When LaAlO₃ in P3m1 is calculated with PBEsol, the wavenumber of the lowest-lying optical phonon at the Brillouin zone centre (negative if imaginary) is 109.5 cm⁻¹, the average electronic part of the relative permittivity is 4.672, the polarization-averaged long-wavelength refractive index is 2.162 and the optical birefringence (extraordinary minus ordinary) is -0.110. As measured, LaAlO3 (phase not stated) has an electronic permittivity of 4 and a refractive index of 4.98 (at 299792 nm, at 1 THz).
We ran PBE on Cr2PCl in P4mm and found that its magnetic moment is 0.00 Bohr magnetons per atom.
When PbSiO₃ in Pm3̄m (under +6.75% shear between [001] and [110]) is calculated with LDA, the energy difference ΔE with respect to the unstrained lattice is 31.44 meV per atom and the σ_shear is 15.09 GPa.
When SnSiGeO₆ in P1 (biaxially strained by -1.5% in the (001) plane) is calculated with r2SCAN, the conduction-band effective mass is 0.47 m0.
When Cu₂NiIn in F4̄3m is calculated with WC, the DOS near E_F (about ±0.2 eV) is 0.416 states/eV per atom and the average Fermi velocity is 8.280 10⁵ m/s.
When Hf₃Al₅ in Pmmm is calculated with MACE-MPA-0 (machine-learned potential) (remark: without LO-TO splitting), the highest-frequency Γ mode without LO–TO splitting is 323 cm⁻¹.
We ran r2SCAN on Ag2In in P63/mmc and found that its formation enthalpy is -0.01 eV atom⁻¹.
When ZnSiO3 in Cm is calculated with rigid-ion Morse (force field) (remark: doubtful: it relaxed to a cell whose proportions differ from the given one's by over 8%; without LO-TO splitting), the highest-frequency Γ mode without LO–TO splitting is 961 cm⁻¹.
We ran rigid-ion Morse (force field) on stishovite (SiO2) in P42/mnm and found that its VRH shear modulus G is 144.5 GPa, its Hill-averaged Young's modulus is 373.0 GPa, its elastic modulus C11 is 458.1 GPa, its elastic modulus C12 is 127.2 GPa, its elastic modulus C13 is 247.7 GPa and its elastic modulus C33 is 601.7 GPa. Measurements on SiO2 (P42/mnm) find a shear modulus of 220 GPa (stishovite, 298 K, Voigt-Reuss-Hill average), a Young's modulus of 531 GPa (ultrasonic sound velocities), a C11 of 453 GPa (stishovite (rutile structure), 298 K), a C12 of 211 GPa (stishovite (rutile structure), 298 K), a C13 of 203 GPa (stishovite (rutile structure), 298 K) and a C33 of 776 GPa (stishovite (rutile structure), 298 K).
When Ge₅SnN₈ in I4̄ is calculated with PBE, the conduction-band effective mass is 0.16 m0.
We ran PBEsol on InGaSb₂ in P3m1 and found that its formation enthalpy is -0.08 eV atom⁻¹.
When Mg₃Tm in Pm3̄m is calculated with PBEsol, the cell parameter a is 4.663 Å, the ρ is 3.961 g/cm³ and the average nearest-neighbor distance ⟨d_NN⟩ is 3.297 Å.
We ran PBE0 on CsCrP2Se7 in C2 (-0.5% uniaxial strain along [100]) and found that its largest on-site spin moment is 3.151 Bohr magnetons.
When InGa₂N₃ in Cm (biaxially strained by +2% in the (100) plane) is calculated with PBE+D3(BJ), the computed energy band gap is 0.34 eV.
We ran SevenNet-l3i5 (machine-learned potential) on La2O2Te in I4/mmm and found that its mean atomic volume is 22.6 Å3/atom. In experiments on it, the volume is 22.13 Å³/atom (diffraction).
When hcp Cd in P63/mmc (-4.5% biaxial strain in the (0001) plane) is calculated with PET-OMAD-S (machine-learned potential), the mean atomic volume is 20.4 Å3/atom. When unstrained Cd (P63/mmc) is measured, the volume is 21.59 Å³/atom (diffraction).